Calculated properties

H2CdO2 (P-3m1), freestanding sheet, thickness of 2 layers
functional: DFT (LDA)
calculated band gap: 1.96 eV
measured: H2CdO2 (P-3m1): band gap 4.45 eV (nanostructure, 40 nm, optical absorption)

Pt3CuAl4 (R3), Ag substituting for Cu, 1 in 4
functional: DFT-r2SCAN
remark: doubtful
D(E) averaged from about 0.4 eV below to about 0.4 eV above EF: 0.210 states/eV per atom

(001)-oriented Ba2TiO4 surface (I4/mmm), t_film = 20.2 Å
functional: DFT-HSE06
calculated band gap: 3.16 eV

H4FeMnO4 (P2/m), sheet, 2 layers
functional: rVV10
remark: not the ground state
net magnetic moment μ: 0.90 Bohr magnetons per atom

CoAu (P4/mmm)
functional: DFT-PBEsol
remark: doubtful: it includes the strain energy of another functional's geometry
ΔHf: 0.29 eV atom⁻¹

ordered Cd0.2Zn0.8S0.6Te0.4 (R3m)
functional: Stillinger-Weber (force field)
cell volume per atom: 24.2 Å³ per atom

(11-20)-oriented MgScGaO4 surface (R3m), t_film = 6.6 Å
functional: DFT-HSE06
E_vac − E_CBM: 2.15 eV

ordered Ga0.5Al1.5O3 (R3), Pb on the Ga site, 1 out of 4
functional: DFT-r2SCAN
net spin magnetic moment per cell: 1 μ_B
largest atomic spin magnetic moment: 0.249 μ_B

PdTa2S4Te2 (Cm)
functional: LAK
remark: doubtful: it includes the strain energy of another functional's geometry
ΔHf: -0.69 eV atom⁻¹

(100)-oriented ordered Hf0.5Ti0.5O2 surface (C2/m), t_film = 5.0 Å
functional: RPBE
remark: doubtful: it includes the strain energy of another functional's geometry
surface energy: 0.80 J/m2

(110)-oriented ordered Zr0.5Ti0.5N surface (P4/mmm), t_film = 11.0 Å
functional: WC
work function: 2.47 eV

chalcopyrite Ga0.5Al0.5P, Si on the Al site, 1 out of 8
functional: DFT-PBEsol
cell parameter a: 5.476 angstrom
unit-cell parameter c: 10.73 angstrom
average distance from the impurity site to the 4 nearest atoms: 2.279 angstrom
relative change in volume per atom: -0.946 %

RuCoGeSi (P21), (100) surface, 13.9 Å film
functional: DFT-PBEsol
work function: 4.41 eV

CoTi (Pm-3m)
functional: DFT-PBEsol
cell volume per atom: 12.6 Å³ per atom

W2TaMo (Ama2)
functional: DFT-PBEsol
D(E) averaged from about 0.4 eV below to about 0.4 eV above EF: 0.691 states/eV per atom
WMo–WTa mixing energy (Ama2 endmembers as reference): 12.06 meV/atom

ordered Hf0.5Zr0.5SiO4 (I-4m2), neutral Si vacancy (site 1 of 2), 36-atom host supercell
functional: DFT-PBE
average outward movement of the atoms coordinating the defect site: 0.076 angstrom
largest displacement of a host atom: 0.108 angstrom

Au2Cu (P-3m1), (0001) surface, 13.3 Å film
functional: EAM (force field)
surface energy: 1.19 J/m2

Sc9Al2InN12 (C2/m)
functional: DFT-PBEsol
directional harmonic mean hole mass ⟨1/mh*⟩⁻¹: 0.573 m0
Sc3InN4–Sc3AlN4 mixing energy (R-3m endmembers as reference): 11.21 meV/atom

Mg4ZnCdO6 (Pm)
functional: DFT-r2SCAN
incompressibility: 165 GPa

(010)-oriented Li2MnO2F surface (Cc), t_film = 4.4 Å
functional: DFT-PBEsol
E_vac − E_VBM: 4.09 eV

Pb6S3SeTe2 (P2/m)
functional: DFT-PBE
minimum atomic pair distance r_min: 2.989 angstrom

(010)-oriented ordered Ta0.25Nb0.75O2 surface (Cmmm), t_film = 3.5 Å
functional: DFT-PBE
D(E) averaged from about 0.2 eV below to about 0.2 eV above EF: 0.583 states/eV per atom

(11-20)-oriented ordered Ta0.5Nb0.5P surface (P-6m2), t_film = 8.3 Å
functional: MACE-MPA-0 (machine-learned potential)
surface energy: 2.03 J/m2

CaCrF4 (I4/mcm)
functional: DFT (LDA)
largest atomic spin magnetic moment: 3.982 μ_B